Compound & Space group & Case & experiment & Functional & Average volume per atom [Å^3/atom] \\
\hline
SnZrCa2O6 & Pmm2 & - & - & rigid-ion Morse (force field) & 13.6 \\
MoCs3F6 & Fm-3m & at a pressure of 15 GPa & - & MACE-MPA-0 (machine-learned potential) & 18.5 \\
Ge2ScGaTe5 & P3m1 & at a pressure of 3 GPa & - & rVV10 & 27.4 \\
C & R-3m & +1% axial strain in the [11-20] direction & unstrained C (Fd-3m): volume 5.67 Å³/atom (313 K, diffraction) & LDA & 8.7 \\
CaSbO3 & Pm-3m & - & - & PBE & 14.7 \\
rock-salt NaCl & Fm-3m & at 3 GPa & NaCl (Fm-3m) at ambient pressure: volume 22.43 Å³/atom (diffraction) & revPBE & 22.1 \\
NbV2N3 & P-6 & - & - & SevenNet-0 (machine-learned potential) & 10.4 \\
pyrite-type RuS2 & Pa-3 & - & volume 14.72 Å³/atom (diffraction) & PBE & 15.0 \\
ScCd4 & I4/m & -3% uniaxial strain along [001] & - & PBEsol & 20.4 \\
δ-MoN & P63mc & - & volume 10.01 Å³/atom (diffraction) & PBEsol & 9.8 \\
CuLi & Pm-3m & - & - & PBE & 12.9 \\
GaAl2As3 & P3m1 & +1% biaxial strain in the (0001) plane & - & SevenNet-0 (machine-learned potential) & 23.9 \\
ZrPbO2Se & P4/mmm & - & - & PBEsol & 18.6 \\
Bi2SbTe3 & P-3m1 & - & - & PBEsol & 31.2 \\
In2ScYN4 & R-3m & -1.5% axial strain in the [11-20] direction & - & MACE-MPA-0 (machine-learned potential) & 13.0 \\
AlTaN & P4/nmm & - & - & PBEsol & 13.0 \\
NiW & P4/mmm & -3.6% equibiaxial strain in (001) & - & PET-OMat-S (machine-learned potential) & 13.1 \\
LaMnFeGe2 & I-4m2 & +1.5% uniaxial strain along [110] & - & MACE-MPA-0 (machine-learned potential) & 18.3 \\
polar orthorhombic ZrO2 & - & - & volume 11.28 Å³/atom (diffraction) & r2SCAN & 11.4 \\
ordered Si0.625Ge0.375 & P-43m & at a pressure of 2 GPa & - & PBEsol & 20.5 \\
KO4I & F-43m & - & KO4I (I41/a): volume 17.49 Å³/atom (diffraction) & PBE & 25.0 \\
Ti2YLaO6 & P4/mmm & - & - & SevenNet-0 (machine-learned potential) & 12.1 \\
CuSnO3 & R32 & - & - & PBEsol & 11.2 \\
SiPCl & P1 & - & - & r2SCAN+D3(BJ) & 26.2 \\
Ga3Nd & Pm-3m & -0.8% equibiaxial strain in (001) & - & PBEsol & 19.1 \\
Sn3Zr2Se10 & C2/m & - & - & PBE+D3(BJ) & 25.2 \\
MoNbN2 & P-3m1 & +3% equibiaxial strain in (11-20) & - & PBE & 11.0 \\
dhcp Al & P63/mmc & - & Al (Fm-3m): volume 16.60 Å³/atom (diffraction) & PET-MAD-S 1.6 (machine-learned potential) & 16.0 \\
Pt3Pd2Ge2Si3 & Cmmm & - & - & PBEsol & 14.7 \\
BiSrSbO6 & P312 & at a pressure of 10 GPa & - & PET-OMat-S (machine-learned potential) & 14.3 \\
Cu & R-3m & - & Cu (Fm-3m): volume 11.81 Å³/atom (diffraction) & GFN1-xTB (tight binding) & 14.0 \\
Co2BeGa & Fm-3m & - & - & MACE-MPA-0 (machine-learned potential) & 10.4 \\